Calculated properties

In the lab, Ba2SiO4 (Pnma) shows a volume of 15.84 Å³/atom (diffraction). According to PET-OMATPES (a learned potential that was trained on r2SCAN), at its own relaxed structure and not DFT's, orthorhombic dibarium silicate [Pnma] has an atomic volume of 16 Å³ per atom.
As measured, SrMoO4 (I41/a) has a static permittivity of 9.49 (ceramic, microwave frequency). According to r2SCAN0, tetragonal strontium molybdate(VI) has a low-frequency dielectric constant of 9.
At the PBE+D3 level, alpha-Li2IrO3 [C2/m] shows an E_form of -1.4 eV/atom.
When Sm2O3 (C2/m) is measured, a = 14.16, b = 3.621, c = 8.84 Å (powder X-ray diffraction, on the paper's own axes). At the BLYP level, samarium sesquioxide [C2/m] shows a unit cell dimension a of 14.639 Å, a lattice constant b of 3.655 Å, a c-axis lattice parameter of 9.010 Å and an angle between the a and c axes of 100.53 deg.
According to BEEF-vdW, chalcopyrite CuAlS2 [I-42d] has an E_form of -0.8 eV/atom.
In the lab, VB2 (P6/mmm) shows a formation enthalpy of -212.1 kJ/mol (298 K, solute-solvent drop calorimetry). At the vdW-DF3-opt2 level, AlB2-type VB2 [P6/mmm] shows an E_form of -0.8 eV/atom.
At the DFT (PBE) level, dicobalt silicide [Pnma] shows a net spin moment of 0.2 μ_B/atom.
At the hybrid DFT (HSE06) level, dirubidium carbonate [P2₁/c] shows a computed E_g^dir of 4.95 eV.